Within MS2, a two-dimensional crystal of TaWS4 [Cm, monoclinic] (1 layer thick) is found to have an ionization potential of 5.9 eV.

Within r2SCAN+SOC, a neutral Pt-site vacancy in PtAgCu3 [R3m, rhombohedral] (35-atom supercell, elemental reference states) (remark: doubtful: it includes the strain energy of another functional's geometry) is found to have a defect formation energy of 1.8 eV.

ZnSnTe2 [P4/mmm, tetragonal] was studied in DFT (PBE) (remark: doubtful), where its density of states within about 0.4 eV of the Fermi level equals 0.284 states/eV per atom.

Within DFT (PBE), GeS [R3m, rhombohedral] (remark: doubtful) is found to have a lattice constant c of 9.890 Å.

Within DFT (PBE), a Nb dopant on a vanadium site in a sheet of VSe2 (doped with 25% niobium, biaxially strained in-plane by +1.5%) (remark: not the ground state) is found to have a density of states within about 0.4 eV of the Fermi level of 0.534 states/eV per atom and a spin polarisation near the Fermi level of 6.52 %.

Within WC, the (100) surface plane of ScNbSi2 [Pmn21, orthorhombic] (7.4 Å thick) (remark: doubtful: it includes the strain energy of another functional's geometry) is found to have a surface energy of 2.0 J/m².

Within DFT (PBE), Ga5AlSb6 [P3m1, trigonal] is found to have a calculated gap between filled and empty levels of 0.000 eV.

Within WC, Li2Sb2Se3S [P1] (remark: doubtful: it includes the strain energy of another functional's geometry) is found to have an energy of mixing from LiSbS2 and LiSbSe2 in the C2/c structure of 6.287 meV/atom.

The (11-20) surface of GaAlSb2 [R3m] (8.7 Å film) was studied in LAK, where its electron affinity equals 3.9 eV.

Within DFT (PBEsol), a sheet of Hf2ZrSeS5 is found to have an ionization potential of 6.2 eV.

A Ge dopant on a N site in a sheet of BN (1 out of 16) was studied in HSEsol, where its calculated widest gap near the Fermi level equals 2.576 eV, its calculated gap between filled and empty levels equals 1.790 eV, its net spin moment of the cell equals 1 μB and its largest spin moment on one atom equals 0.366 μB.

Within DFT (PBEsol), the (100) surface of CoMoGe2 [P21] (14.5 Å film) is found to have a calculated band gap of 0.0 eV.

The (010) surface plane of La3LuO6 [Cm, monoclinic] (3.8 Å thick) was studied in r2SCAN+D3(BJ) (remark: doubtful: it includes the strain energy of another functional's geometry), where its surface energy equals 1.1 J/m².

A F dopant on an O site (site 1 of 4) in Sr3Ti2SnO9 [P4/mmm, tetragonal] (1 out of 18) was studied in DFT (PBE), where its lattice constant a equals 3.993 Å, its lattice constant c equals 12.19 Å, its mean distance from the doped site to its 2 nearest neighbours equals 2.204 Å and its change in volume per atom equals 1.376 %.

ordered AlAs0.25P0.75 [Pm, monoclinic] was studied in PET-OMAD-S (machine-learned potential), where its volume equals 22 Å³ per atom.

Within PBE+D3(BJ), a two-dimensional crystal of ordered Sb2Se1.5Te1.5 [C2/m, monoclinic] (1 layer thick) is found to have a mean electron mass of 0.11 electron masses.

A (101) slab of MoNi (thickness ≈ 11 Å, indexed as {111} in the underlying cubic cell) was studied in DFT-LDA, where its density of states within about 0.2 eV of the Fermi level equals 1.002 states/eV per atom.

Ti2N2O [Cmc21, orthorhombic] was studied in DFT (PBE), where its lattice constant a equals 10.09 Å, its lattice constant b equals 6.053 Å, its lattice constant c equals 5.465 Å, its density equals 2.780 g/cm³, its mean distance to the nearest neighbour equals 1.859 Å and its shortest distance between two atoms equals 1.825 Å.

A two-dimensional crystal of VCrP2Se8 [C2, monoclinic] (1 layer thick) was studied in DFT-LDA, where its work function equals 5.2 eV.

A N dopant on an O site in B4 MgO (dopant: N, 2.78%) was studied in DFT (PBE), where its net spin moment of the cell equals 1 μB and its largest spin moment on one atom equals 0.575 μB.

LiCoO2 [P4/mmm, tetragonal] was studied in WC, where its density of states within about 0.2 eV of the Fermi level equals 0.636 states/eV per atom, its mean Fermi velocity equals 3.130 10⁵ m/s, its spin polarisation near the Fermi level equals -50.99 % and its largest spin moment on one atom equals 1.914 μB.

Within r2SCAN+rVV10, a Sc dopant on a Ta site (site 2 of 2) in TaSi2C3 [P3m1, trigonal] (1 out of 8) is found to have a density of states within about 0.4 eV of the Fermi level of 0.141 states/eV per atom.

InGaMgO4 [R3m, rhombohedral] was studied in DFT (PBE), where its volume equals 12 Å³ per atom.

The (11-20) surface plane of ordered AlP0.5As0.5 [P3m1, trigonal] (9.9 Å thick) was studied in PBE+D2 (remark: doubtful: it includes the strain energy of another functional's geometry), where its surface energy equals 0.9 J/m².

Li4Zn4As3P [P-43m] was studied in PET-OMat-S (machine-learned potential), where its transverse speed of sound in a polycrystal equals 3.371 km/s and its elastic Debye temperature equals 428.9 K.

Within DFT (PBEsol), hP12-WB2 is found to have a density of states within about 0.4 eV of the Fermi level of 0.275 states/eV per atom.

Within LDA (VWN), Ca6N2BiSb [Fm-3m, cubic] is found to have a mean electron mass of 0.15 electron masses.

The (001) surface of Zr [Fm-3m] (9.1 Å film) was studied in DFT (PBE), where its surface energy equals 1.4 J/m². As measured, Zr (α (hcp), P63/mmc) has a mean surface energy of 1.9 J/m².

Within MS2, the (110) surface plane of zinc-blende GaP (9.6 Å thick) is found to have an electron affinity of 4.4 eV. As measured, it has an electron affinity of 3.74 eV ((110) face, photoemission ionisation energy less the band gap).

The (100) surface plane of TaWN2 [Imm2, orthorhombic] (7.3 Å thick) was studied in r2SCAN meta-GGA, where its work function equals 4.7 eV.

WAlN2 [Cm, monoclinic] was studied in DFT (PBE), where its volume equals 10 Å³ per atom.

C49 TiSi2 [Cmcm, orthorhombic] was studied in PET-OMAD-S (machine-learned potential), where its volume equals 14 Å³ per atom. In experiments on TiSi2 (Fddd), the volume is 14.14 Å³/atom (diffraction).